Computed values

formula & space group & system & method & remark & result & lab value \\
\hline
Cd3SSe2Te2Zn2 & Cm & - & PET-OMat-S (machine-learned potential) & - & shear modulus (Hill average) 18.03 GPa; Young's modulus (Hill average) 47.67 GPa; highest zone-centre vibration of the computed cell 268.5 cm⁻¹; energy of mixing from Zn5SSe2Te2 and Cd5SSe2Te2 in the Cm structure 12.66 meV/atom; Poisson's ratio (Hill average) 0.322; longitudinal speed of sound in a polycrystal 3.605 km/s & - \\
MoReS2Te2 & Imm2 & (110) surface, 10.2 Å film & DFT-PBE & - & computed smallest direct gap 0.330 eV & - \\
C14 Co2Ta & - & - & revPBE & - & density of states within about 0.4 eV of the Fermi level 1.398 states/eV per atom & - \\
W2MoSi6 & C2/m & (100) surface, 7.8 Å film & DFT-PBEsol & - & work function 4.54 eV & - \\
Al2AsP & R3m & (11-20) surface plane, 17.8 Å film & PW91 & - & ionization potential 5.37 eV & - \\
CdSe2Te2Zn3 & Cmm2 & - & DFT-PBE & - & lattice constant a 8.580 Å; lattice constant b 8.620 Å; lattice constant c 6.060 Å; density 5.347 g/cm³; mean distance to the nearest neighbour 2.581 Å; mean distance from Zn to its 4 nearest neighbours 2.597 Å & - \\
Zr2AlC MAX phase & P63/mmc & (11-20) surface, 8.2 Å film & DFT-PBE & doubtful: it includes the strain energy of another functional's geometry & surface energy 2.09 J/m² & - \\
InLa2Ni2 & P4/mbm & - & DFT-PBE & - & lattice constant a 7.669 Å; lattice constant c 3.882 Å; density 7.419 g/cm³; mean distance to the nearest neighbour 2.825 Å; shortest distance between two atoms 2.587 Å & a = 7.645, c = 3.891 Å (tetragonal Mo2FeB2 type, single crystal, powder XRD) \\
Sb4Se3Te3 & Pmn21 & - & PBE+D3(BJ) & - & lattice constant a 4.114 Å; lattice constant b 12.10 Å; lattice constant c 11.58 Å; density 6.374 g/cm³; mean distance to the nearest neighbour 2.787 Å; mean spacing of the layers 12.10 Å & - \\
CN3Ti4 & R-3m & neutral vacant Ti site (Va_{Ti}) (next to 3 C and 3 N), 32-atom cell, from the pure elements & optB88-vdW & doubtful: it includes the strain energy of another functional's geometry & defect formation energy 5.54 eV & - \\
CGe3 & P-6m2 & - & DFT-PBEsol & - & lowest optical phonon at the zone centre (negative if imaginary) 47.60 cm⁻¹ & - \\
rock-salt HRb & Fm-3m & - & PBE+D3 & - & volume 26.7 Å³ per atom & volume 27.50 Å³/atom (diffraction) \\